Simulation summary

| formula | symmetry | case | experimental value | functional | remark | result |
|---|---|---|---|---|---|---|
| K₃₁Ga₁₁Te₁₂ (potassium gallium telluride) | P3 | - | - | HSE06 | - | calculated band gap 1.0 eV |
| NiPtO₃ (nickel platinum oxide) | P2₁/c | - | - | r2SCAN+U | - | shear modulus G 92 GPa; elastic modulus (E) 242 GPa |
| K-Cu-Au compound KCuAu₆ | C2/m | - | - | r2SCAN | - | total magnetic moment per atom 0.0 μ_B/atom |
| Rh-Bi compound RhBi₂ | P31m | - | RhBi2 (P21/c): volume 24.14 Å³/atom (diffraction) | r2SCAN | - | cell volume per atom 26 Å³ per atom |
| Ruddlesden-Popper Sr₂ZrO₄ | - | (101)-oriented surface | - | r2SCAN | - | surface energy σ 1.0 J/m^2 |
| MnW₁₈S₃₅ (manganese tungsten sulfide) | P3m1 | - | - | r2SCAN+rVV10 | - | total magnetic moment per atom 0.0 μ_B/atom |
| Ba₂PtH₄ (barium platinum hydride) | I4/mmm | - | - | r2SCAN+rVV10 | - | cell volume per atom 17 Å³ per atom |
| BaLaBiZnO₆ | Pc | - | - | r2SCAN | - | formation enthalpy -2.3 eV/atom |
| TiWN₂ (titanium tungsten nitride) | P6̄m2 | (101̄2)-oriented surface | - | r2SCAN | - | surface energy σ 2.9 J/m^2 |
| Zr₄ON₃ | Pm3̄m | - | - | PBEsol | - | formation enthalpy -2.1 eV/atom |
| LuPt5Si | P4/mmm | (001) surface | - | r2SCAN | - | surface energy σ 1.9 J/m^2 |
| Sr₃BSbN₂ | Pm3̄m | (111)-oriented surface | - | r2SCAN+rVV10 | may be polar | surface energy σ 1.1 J/m^2 |
| CsGdF₄ (cesium gadolinium fluoride) | Pnma | temperature: 800 | - | self-consistent phonons (a learned potential corrected by r2SCAN, on DFT's structure as the potential relaxed it when warm) | - | SCPH lowest static phonon frequency of the superlattice at 800 K with an interatomic potential corrected to the r2SCAN level 25 cm⁻¹; static frequency of the softest cell-doubling mode at 800 K (SCPH, r2SCAN-corrected potential) 31 cm⁻¹; static SCPH frequency of the lowest zone-center optical mode at 800 K using an r2SCAN-corrected MLIP 25 cm⁻¹; SCPH anharmonicity parameter σ at T = 800 K with quantum nuclear motion, using an interatomic potential corrected to the r2SCAN level 0.44; volume at 800 K from SCPH with an r2SCAN-corrected machine-learned potential 17.52 Å³ per atom; vibrational free energy F_vib at T = 800 K (SCPH, r²SCAN-corrected ML potential) -231.5 meV per atom |
| Ge₆Si₆₅Sb₄ | R3 | - | - | HSE06 | - | calculated band gap 0.5 eV |
| Hg2WMoO8 | Pc | Na on Hg's site | - | the study of a defect (r2SCAN, against HSE06's band edges, with one trapped carrier's self-interaction removed) | - | formation energy of the defect with the Fermi level at mid-gap, under growth conditions that favour it 0.80 eV |
| Ta3Co20B6 | Fm-3m | - | - | r2SCAN | - | formation enthalpy -0.2 eV/atom |
| Zn2In2Se5 | P-3m1 | no spin | - | r2SCAN+rVV10 | - | formation enthalpy -0.7 eV/atom |
| TiTa₂CN₂ | P6₃/mmc | - | - | r2SCAN | - | formation enthalpy -1.3 eV/atom |
| vanadium(II) phosphate (V₃(PO₄)₂) | P2₁/c | - | - | r2SCAN+U | - | density 3.76 g/cm^3; signed distance to the hull of all other phases (positive above) 23 meV per atom |
| Au₂SiO₃ | C2/c | - | - | the study of doping limits (r2SCAN, against HSE06's band edges) | - | E_pin(p-type) − E_VBM -1.11 eV; depth of the n-type pinning level below the bottom of the conduction band 1.74 eV |
| RbLa₄As₂Te₃ | P6₃/mmc | - | - | r2SCAN | - | incompressibility 45 GPa |
| Ir₅PtBeZnAl₄ | Imm2 | - | - | r2SCAN | - | cell volume per atom 13 Å³ per atom |
| Sm9Fe8Ge12O48 | C2 | - | - | r2SCAN | - | shear modulus G 63 GPa; elastic modulus (E) 163 GPa |
| Nb-Be compound Nb₂Be₁₇ | R3̄m | - | - | r2SCAN | - | formation enthalpy -0.2 eV/atom |
| Sc3AsS3 | P41 | (001) surface | - | r2SCAN | - | surface energy σ 0.6 J/m^2 |
| Zr2In | P63/mmc | (10-10) surface | - | r2SCAN | - | work function φ 3.6 eV |
| Cu₂BeSiSe₂S₂ | C2 | - | - | HSE06 | - | calculated band gap 2.8 eV |
| BaZn₃O₄ (barium zinc oxide) | P3₁21 | - | - | HSE06 | - | calculated band gap 3.1 eV |
| Rb2HfO2F2 | I4/mmm | - | - | DD-RSH-CAM with spin-orbit coupling | - | calculated DD-RSH-CAM direct–fundamental gap difference Eg,dir − Eg 0.55 eV |
| Ac-Cu-Ga compound Ac₂CuGa₃ | P6/mmm | - | - | r2SCAN | - | total magnetic moment per atom 0.0 μ_B/atom |
| PrNiGe3 | I4mm | (100) surface, no spin | - | LDA | - | work function φ 4.1 eV |
| ReSb₅O₁₂(SO₄)₄ | P1̄ | - | - | r2SCAN+rVV10 | - | formation enthalpy -1.4 eV/atom |